| Compound | Space group | Case | Theory | Remark | Result | experiment |
|---|---|---|---|---|---|---|
| tungsten phosphide (WP) | P6_3mc | - | RPBE | - | electronic DOS in a window of about ±0.2 eV centered on the Fermi energy 0.664 states/eV per atom | - |
| cesium tantalum telluride CsTaTe3 | P6_3/mmc | - | r2SCAN+rVV10 | - | electronic DOS in a window of about ±0.2 eV centered on the Fermi energy 0.345 states/eV per atom | - |
| molybdenum (Mo) | - | - | PBEsol | - | electronic DOS in a window of about ±0.2 eV centered on the Fermi energy 0.629 states/eV per atom; ⟨v_F⟩ 7.711 10⁵ m/s | - |
| Ta-Ni-Al compound TaNiAl2 | I-4m2 | +3% [110] uniaxial strain, lateral dimensions fixed | rSCAN | - | electronic DOS in a window of about ±0.2 eV centered on the Fermi energy 0.731 states/eV per atom; ⟨v_F⟩ 3.322 10⁵ m/s | - |
| titanium molybdenum germanide TiMoGe | P3m1 | - | PBEsol | - | electronic DOS in a window of about ±0.2 eV centered on the Fermi energy 0.678 states/eV per atom; ⟨v_F⟩ 2.665 10⁵ m/s; direction-averaged ω_p 3.311 eV; in-plane Drude plasma frequency 3.123 eV; Drude plasma frequency for light polarized along c 3.658 eV; directionally averaged resistivity–mean free path product 16.79 10⁻¹⁶ Ω m² | - |
| HfReS2Te2 | P3m1 | - | LDA | - | electronic DOS in a window of about ±0.2 eV centered on the Fermi energy 0.774 states/eV per atom | - |
| aluminum diboride (AlB2) | P6/mmm | +2.25% equibiaxial strain in (10-10), other strain components zero | PBEsol | doubtful | electronic DOS in a window of about ±0.2 eV centered on the Fermi energy 0.130 states/eV per atom | - |
| Co7GeSi | P3m1 | pressurized to 9 GPa | WC | - | electronic DOS in a window of about ±0.2 eV centered on the Fermi energy 1.135 states/eV per atom; spin polarization around the Fermi energy -59.42 %; highest spin moment of any atom 1.505 Bohr magnetons | - |
| ordered WGe0.5Si1.5 | Amm2 | +2% [100] uniaxial strain, lateral dimensions fixed | PBEsol | doubtful: the k-mesh, or the interpolation on it, may be too coarse | electronic DOS in a window of about ±0.2 eV centered on the Fermi energy 0.127 states/eV per atom | - |
| L12 GaPt3 | - | under uniaxial strain of +4.5% in the [001] direction | PBEsol | - | electronic DOS in a window of about ±0.2 eV centered on the Fermi energy 0.714 states/eV per atom; ⟨v_F⟩ 3.311 10⁵ m/s | - |
| GeHgOSn | R3m | - | RPBE | - | electronic DOS in a window of about ±0.2 eV centered on the Fermi energy 0.155 states/eV per atom; ⟨v_F⟩ 4.284 10⁵ m/s | - |
| YCo5 | P6/mmm | - | LDA | - | electronic DOS in a window of about ±0.2 eV centered on the Fermi energy 1.736 states/eV per atom; spin polarization around the Fermi energy -65.19 %; highest spin moment of any atom 1.377 Bohr magnetons | ordered moment = 1.48 μB (for Co, 290 K, neutron powder diffraction) |
| TaNb4C5 | P-6m2 | on the lattice of TaNb4N5 | optB88-vdW | - | electronic DOS in a window of about ±0.2 eV centered on the Fermi energy 0.734 states/eV per atom | - |
| FeCo3 | Pmm2 | +1% biaxial strain in the (001) plane | PBE | - | electronic DOS in a window of about ±0.2 eV centered on the Fermi energy 1.120 states/eV per atom; ⟨v_F⟩ 2.223 10⁵ m/s; spin polarization around the Fermi energy -60.19 %; highest spin moment of any atom 2.449 Bohr magnetons | - |
| C15 HfZn2 | Fd-3m | - | PBEsol | - | electronic DOS in a window of about ±0.2 eV centered on the Fermi energy 1.146 states/eV per atom | - |
| ε-Fe2N-type ditungsten carbide | - | +2.4% equibiaxial strain in (10-10), other strain components zero | r²SCAN | - | electronic DOS in a window of about ±0.2 eV centered on the Fermi energy 0.587 states/eV per atom; strain-induced change in total energy 34.59 meV atom⁻¹; half-trace of the in-plane stress tensor (compression negative) 17.53 GPa | - |